Simulation summary

We ran HSE06 on Al1 Li1 S2 [I-42d, tetragonal] and found that its calculated Eg^dir is 4.59 eV.
As measured, Ce1 Si1 (Pnma) has a volume of 24.42 Å³/atom (diffraction). When Ce1 Si1 [Pnma, orthorhombic] is calculated with r2SCAN, the average volume per atom is 24 Å^3/atom.
When Nd2GeBr2 [P-3m1] is calculated with HSE06+D3, the mass per unit volume is 5.74 g/cc and the decomposition energy ΔEd (compound minus competing phases) is -3 meV atom⁻¹.
When Dy1 K3 O8 V2 [P-3m1, trigonal] is calculated with HSE06 (remark: 4f levels left out), the calculated band-gap energy is 5.0 eV.
We ran r²SCAN+rVV10 on a (100) slab of Cd2 S3 Zn1 [Imm2, orthorhombic] and found that its E_vac − E_VBM is 6.3 eV.
We ran r²SCAN, from the optical spectrum on C1 Ge1 Mn3 [I4/mcm, tetragonal] and found that its intraband plasma frequency is 2.05 eV.
When La1 Mn1 O6 Sb1 Sr1 [Pc, monoclinic] is calculated with r2SCAN, the net magnetic moment μ is 0.0 μB/atom.
When Ca3Fe2Zr2SiO12 [I41/acd] is calculated with HSE06, the calculated band-gap energy is 4.4 eV.
When Mg1 S3 Zn2 [Cmc2₁, orthorhombic] is calculated with B3LYP, the static dielectric constant ε0 is 8.
When Zn5Se4S [P3m1] is calculated with DD-RSH-CAM with spin-orbit coupling, the calculated difference between the lowest direct and fundamental band gaps (E_dir − Eg) in DD-RSH-CAM is 0.00 eV.
We ran r2SCAN on a (111) slab of As1 Br6 Hg1 Rb2 [Fm-3m, cubic] and found that its E_vac − E_VBM is 6.1 eV.
When Cu2 Hg1 S1 Se3 Si1 [Cm, monoclinic] is calculated with r2SCAN, the calculated Eg^dir is 0.37 eV.